Simulation summary

NiRe2O8 (nickel(II) perrhenate) (P-3m1) | evGW@r²SCAN | theoretical band gap: 6.02 eV
Ag2MgSiS3Se (Cm) | LAK | theoretical band gap: 2.02 eV
ZnHOF (Pmn21) | DFT-LDA | theoretical band gap: 2.56 eV [measured: ZnHOF (Pna21): optical gap = 3.25 eV (298 K, indirect transition assumed in Tauc analysis, UV-Vis Tauc plot)]
PbSe (lead monoselenide) (I4/mmm) | HSE | theoretical band gap: 0.75 eV [measured: PbSe (Fm-3m): band gap = 0.28 eV (300 K)]
MgZnGeSe4 (I-4) | r²SCAN | theoretical band gap: 1.98 eV
W3MoS4Te4 (P3m1), (0001) plane strained biaxially by -3% | HISS | theoretical band gap: 0.00 eV
Zr4SiGe (Imma) | HSE | theoretical band gap: 0.00 eV
CsPt2Se3 (R-3m) | GGA-PBEsol | theoretical band gap: 1.01 eV
Pb2HgSSe2 (P3m1) | LDA (VWN) | theoretical band gap: 0.40 eV
FePtMnNi5 (P4/mmm) | HSE | theoretical band gap: 0.00 eV
NbIrSi2 (Pmc21) | r²SCAN | theoretical band gap: 0.00 eV
Cs4GaBr5 (I4) | r²SCAN0 | theoretical band gap: 5.53 eV
Y2CBr2 (R-3m), +3.6% shear strain between [11-20] and [0001] | r²SCAN+rVV10 | theoretical band gap: 1.13 eV
Sn3PbO6 (R3) | HSE | theoretical band gap: 2.31 eV
TiIrGe (P63/mmc) | HSE | theoretical band gap: 0.00 eV [measured: TiIrGe (Pnma): band gap = 0 eV (a metal, no gap)]
Fr2MoOI5 (I4mm), ε_[110] = -1.5%, uniaxial | HSE (remark: not the ground state) | theoretical band gap: 1.65 eV
RbBiSTe (R3m) | DD-RSH-CAM | theoretical band gap: 2.06 eV
Ga4NP2As (Cm) | TPSSh | theoretical band gap: 0.26 eV
TiZr2S3Se3 (P3m1) | r²SCAN+D3(BJ) | theoretical band gap: 0.48 eV
Ca3Mg (P-6m2) | GGA-PBEsol | theoretical band gap: 0.00 eV
AlB2N3 (I-4m2), (110) plane strained biaxially by +1.5% | PBEsol+D3(BJ) | theoretical band gap: 2.78 eV
KBC (P63/mmc) | HSEsol | theoretical band gap: 1.04 eV
CuAgHgGeSe3Te (P1) | HSE (remark: doubtful) | theoretical band gap: 0.37 eV
MgTe (magnesium telluride) (R3m) | DD-RSH-CAM | theoretical band gap: 3.63 eV [measured: MgTe (phase not stated): band gap = 3.6 eV]